Calculated properties

Within MACE-MPA-0 (machine-learned potential), magnesium titanate in C2/m is found to have a bulk modulus K of 107 GPa. In experiments on MgTiO3 (R-3), the bulk modulus is 161 GPa (single crystal, high-pressure single-crystal X-ray diffraction). Within MACE-MPA-0 (machine-learned potential), Al4PAs2Sb in Pmm2 is found to have a bulk modulus K of 75 GPa.